First-principles data

When a Cd atom occupying an Al lattice site (site 1 of 2) in GaAl3As4 [I-42m] (substituted fraction x = 1/12) is calculated with hybrid DFT (HSE06), the theoretical widest band gap in the vicinity of the Fermi level is 1.602 eV, the theoretical HOMO-LUMO gap is 0.000 eV, the total spin moment m_s of the cell is 1 μ_B and the maximum local spin moment is 0.106 μ_B. In the lab, undoped Ga0.25Al0.75As (alloy, F-43m) shows a band gap of 2.0 eV (300 K, indirect, Schottky barrier photoresponse).

We ran hybrid DFT (HSE06) on In2Ga2STe5 [Cm] and found that its theoretical widest band gap in the vicinity of the Fermi level is 0.622 eV and its theoretical HOMO-LUMO gap is 0.622 eV.

We ran DFT (PBEsol) on FrPbCO3F [P-6m2] and found that its theoretical widest band gap in the vicinity of the Fermi level is 3.285 eV and its theoretical HOMO-LUMO gap is 3.285 eV.

We ran hybrid DFT (HSE06) on Bi substituting for Te (site 6 of 7) in W2Mo2STe7 [P1] (1 in 14) (remark: doubtful) and found that its theoretical widest band gap in the vicinity of the Fermi level is 0.733 eV, its total spin moment m_s of the cell is 0.000 μ_B and its maximum local spin moment is 0.001 μ_B.

When BaCuAs [P213] is calculated with DD-r2SCANH, the theoretical widest band gap in the vicinity of the Fermi level is 1.368 eV and the theoretical HOMO-LUMO gap is 1.368 eV.

We ran DFT (PBEsol) on CsGdZnTe3 [Cmcm] and found that its theoretical widest band gap in the vicinity of the Fermi level is 0.727 eV and its theoretical HOMO-LUMO gap is 0.727 eV. Measurements on it find a band gap of 2.12 eV (orthorhombic, approximate).

When an In atom occupying a Ge lattice site in GeSe2 [I-42d] (substituted fraction x = 1/16) is calculated with hybrid DFT (HSE06), the theoretical widest band gap in the vicinity of the Fermi level is 2.517 eV and the theoretical HOMO-LUMO gap is 0.000 eV. In the lab, undoped GeSe2 (amorphous) shows an optical gap of 2.24 eV (298 K, approximate).

We ran HSEsol on a Hg atom occupying a Zn lattice site in Zn2Sn2NAs3 [C2] (substituted fraction x = 1/8) and found that its theoretical widest band gap in the vicinity of the Fermi level is 0.282 eV and its theoretical HOMO-LUMO gap is 0.282 eV.

When a Bi atom occupying a Si lattice site in sillimanite (Al2SiO5) (substituted fraction x = 1/4) is calculated with PBEsol+SOC, the theoretical widest band gap in the vicinity of the Fermi level is 2.896 eV and the theoretical HOMO-LUMO gap is 0.170 eV. As measured, undoped Al2SiO5 (Pnma) has a band gap of 9.1 eV (single crystal, XPS valence edge plus core-level electron energy loss onset).

We ran HSE03 on InAl3As2Sb2 [Cmm2] and found that its theoretical widest band gap in the vicinity of the Fermi level is 1.025 eV and its theoretical HOMO-LUMO gap is 1.025 eV.

We ran hybrid DFT (HSE06) on a Se atom occupying an O lattice site in SrZnC2O6 [R-3] (substituted fraction x = 1/24) and found that its theoretical widest band gap in the vicinity of the Fermi level is 4.672 eV and its theoretical HOMO-LUMO gap is 4.672 eV.

When Cd substituting for Ca in titanite-type CaGe2O5 [C2/c] (25% Cd) is calculated with hybrid DFT (HSE06), the theoretical widest band gap in the vicinity of the Fermi level is 4.319 eV and the theoretical HOMO-LUMO gap is 4.319 eV.

When a neutral missing Cd atom in MgCd2SSe2 [Immm] (30-atom simulation cell) is calculated with r2SCAN+D4, the theoretical widest band gap in the vicinity of the Fermi level is 1.075 eV and the theoretical HOMO-LUMO gap is 0.000 eV.

We ran DFT (r2SCAN) on a neutral missing N atom (site 8 of 8) in In3GaAl4N8 [Cm] (32-atom simulation cell) (remark: doubtful: the moment doesn't fit the electron count, so bands are partly filled on this k-mesh) and found that its theoretical widest band gap in the vicinity of the Fermi level is 1.933 eV and its theoretical HOMO-LUMO gap is 0.000 eV.

We ran DD-r2SCANH on Cd4ZnSeTe4 [Cm] and found that its theoretical widest band gap in the vicinity of the Fermi level is 1.663 eV and its theoretical HOMO-LUMO gap is 1.663 eV.

When a neutral Al-on-In antisite in InAl3As4 [P3m1] (32-atom cell) is calculated with DD-r2SCANH, the theoretical widest band gap in the vicinity of the Fermi level is 2.142 eV and the theoretical HOMO-LUMO gap is 2.142 eV.

We ran DFT (r2SCAN) on S substituting for O (4-fold site) in Rb2Li2ThO4 [C2/m] (1 in 16) and found that its theoretical widest band gap in the vicinity of the Fermi level is 4.146 eV and its theoretical HOMO-LUMO gap is 4.146 eV.

When a Hf atom occupying a vanadium lattice site in ZrV2O7 [Pa-3] (substituted fraction x = 1/8) is calculated with hybrid DFT (HSE06), the theoretical widest band gap in the vicinity of the Fermi level is 3.223 eV, the theoretical HOMO-LUMO gap is 0.640 eV, the total spin moment m_s of the cell is 1 μ_B and the maximum local spin moment is 0.293 μ_B. In the lab, undoped ZrV2O7 (Pa-3) shows an optical gap of 2.05 eV (ceramic, 298 K, UV-vis absorption).

When Ba8Sb4OH2 [I4/mmm] is calculated with TPSSh, the theoretical widest band gap in the vicinity of the Fermi level is 1.145 eV and the theoretical HOMO-LUMO gap is 1.145 eV.

When a Se atom occupying an O lattice site (next to 1 Ge and 1 Si) in GeSiN2O [Pc] (substituted fraction x = 1/8) is calculated with DD-r2SCANH, the theoretical widest band gap in the vicinity of the Fermi level is 4.674 eV and the theoretical HOMO-LUMO gap is 4.674 eV.

When a Co atom occupying a Cu lattice site in chalcopyrite CuInTe2 (substituted fraction x = 1/8) is calculated with DFT (r2SCAN) (remark: doubtful: the moment doesn't fit the electron count, so bands are partly filled on this k-mesh), the theoretical widest band gap in the vicinity of the Fermi level is 0.415 eV and the theoretical HOMO-LUMO gap is 0.000 eV. As measured, undoped CuInTe2 (I-42d) has a band gap of 0.95 eV.

We ran hybrid DFT (HSE06) on a Ta atom occupying a Pb lattice site in PbO [P4/nmm] (5% Ta-doped) and found that its theoretical widest band gap in the vicinity of the Fermi level is 1.406 eV and its theoretical HOMO-LUMO gap is 0.000 eV. Experimentally, undoped PbO (litharge (α, tetragonal), P4/nmm) has a band gap of 1.9 eV.

When K2MnSe2 [Ibam] is calculated with GW (G0W0@r2SCAN) (remark: not the ground state), the theoretical widest band gap in the vicinity of the Fermi level is 2.652 eV and the theoretical HOMO-LUMO gap is 2.652 eV.

We ran hybrid DFT (HSE06) on a neutral missing Cu atom in AgCuHgGeSe4 [I-4] (32-atom simulation cell) and found that its theoretical widest band gap in the vicinity of the Fermi level is 0.610 eV and its theoretical HOMO-LUMO gap is 0.000 eV.

When a neutral missing I atom (site 1 of 2) in CsAuI4O12 [C2] (36-atom simulation cell) is calculated with TM, the theoretical widest band gap in the vicinity of the Fermi level is 1.496 eV and the theoretical HOMO-LUMO gap is 1.496 eV. In experiments on undoped CsAuI4O12 (C2), the band gap is 2.6 eV.

When a Si atom occupying a P lattice site (site 2 of 2) in Al3PSb2 [P3m1] (substituted fraction x = 1/8) is calculated with hybrid DFT (HSE06), the theoretical widest band gap in the vicinity of the Fermi level is 1.032 eV and the theoretical HOMO-LUMO gap is 0.000 eV.

When MgCd3Hg4Te8 [Pm] is calculated with hybrid DFT (HSE06), the theoretical widest band gap in the vicinity of the Fermi level is 0.832 eV and the theoretical HOMO-LUMO gap is 0.832 eV.

We ran hybrid DFT (HSE06) on a Nb atom occupying a Hf lattice site (site 2 of 3) in a sheet of Hf3TiS4Se4 (substituted fraction x = 1/9) (remark: doubtful) and found that its theoretical widest band gap in the vicinity of the Fermi level is 0.570 eV, its total spin moment m_s of the cell is 1 μ_B and its maximum local spin moment is 0.613 μ_B.

When neutral antisite Hf on the Ti sublattice (site 1 of 2) in HfTi2GeO8 [Pm] (24-atom simulation cell) is calculated with DFT (r2SCAN), the theoretical widest band gap in the vicinity of the Fermi level is 3.622 eV and the theoretical HOMO-LUMO gap is 3.622 eV.

We ran DD-RSH-CAM on NaLiH2S2 [C2] and found that its theoretical widest band gap in the vicinity of the Fermi level is 6.230 eV and its theoretical HOMO-LUMO gap is 6.230 eV.

When Hg substituting for Zn (next to 4 S) in Zn4S3Te [P-4m2] (1 in 16) is calculated with r2SCAN+SOC, the theoretical widest band gap in the vicinity of the Fermi level is 1.271 eV and the theoretical HOMO-LUMO gap is 1.271 eV.

When InSb2O4Br [P4/mmm] is calculated with DFT (LDA), the theoretical widest band gap in the vicinity of the Fermi level is 0.778 eV and the theoretical HOMO-LUMO gap is 0.778 eV.